Simulation summary

* Cd1 Na4 S4 Zn1 (I222), (001) slab, 16.3 Å thick film: HSE06@PBE electron affinity 2.44 eV
* C2 Si1 Zr1 (P3m1), (11-20) slab, 6.6 Å thick film: r2SCAN+SOC electron affinity 3.59 eV
* Mg1 S4 Zn3 (P3m1), (11-20) slab, 7.7 Å thick film: DFT-PBEsol electron affinity 3.42 eV
* Hf1 S1 Se1 (Cm), sheet, number of layers: 1: DFT-PBE electron affinity 5.14 eV
* VGe2Sb (R3m), (11-20) surface, 3.6 Å film: DFT-PBEsol electron affinity 4.49 eV
* perovskite BaZrS3 (Pnma), (100) slab, 14.2 Å thick film: HSE06@PBE electron affinity 4.28 eV
* akimotoite (MgSiO3), (0001) slab, 18.3 Å thick film: TPSS electron affinity 0.85 eV
* Bi1 Sb1 (R3m), (11-20) slab, 6.7 Å thick film: rSCAN electron affinity 4.36 eV
* Al4 As1 Ga1 P4 (Cm), (010) slab, 3.9 Å thick film: DFT (LDA) electron affinity 3.99 eV
* In1 Te1 (R3m), sheet, 2 layers thick: PBE0@PBE electron affinity 3.56 eV
* SnSi3 (R3m), (11-20) surface, 8.1 Å film, hydrogen-capped: DFT (LDA) electron affinity 3.72 eV
* cubic Rb2S, (111) slab, 18.1 Å thick film: PBE+D3 electron affinity 1.10 eV
* Al1 Cl3 (C2/m), sheet, 2 layers thick: PBE+rVV10L electron affinity 2.43 eV
* tetragonal zircon BiVO4 (I4_1/amd), (110) slab, 5.2 Å thick film: DFT-r2SCAN electron affinity 4.40 eV
* rhombohedral WS2, sheet, number of layers: 1: rev-vdW-DF2 electron affinity 3.99 eV
* rutile SnO2 (P42/mnm), (100) surface, 12.1 Å film: PBE+D3(BJ) electron affinity 6.97 eV [measured: SnO2 (P42/mnm): electron affinity 4.45 eV]
* orthorhombic GeSe, sheet, 3 layers thick: DFT (LDA) electron affinity 3.88 eV [measured: GeSe (Pnma): electron affinity 4.27 eV (ionisation energy less the band gap)]
* LaYGeI2 (R3m), sheet, 1 layer: revPBE (remark: doubtful) electron affinity 4.41 eV
* Ge1 Si3 (P3m1), (11-20) slab, 3.9 Å slab, dangling bonds saturated with H: PBE0@PBE electron affinity 2.04 eV
* O2 Ti1 (Pnma), (010) slab, 7.5 Å thick film: DFT-HSE06 electron affinity 3.96 eV [measured: O2 Ti1 (rutile, P42/mnm): electron affinity 3.9 eV (approximate)]
* CuPt-ordered GaAlAs2, (11-20) slab, 10.2 Å thick film: DFT-PBEsol electron affinity 4.39 eV
* Mo1 O6 W1 (Pm), sheet, number of layers: 1: HSE06@PBE (remark: doubtful) electron affinity 7.06 eV
* CaF2, (111) film, about 13 Å thick: DFT-PBE electron affinity 1.42 eV
* Ga3 In3 Se5 Te1 (Cm), sheet, 2 layers thick: r2SCAN+rVV10 (remark: doubtful) electron affinity 3.96 eV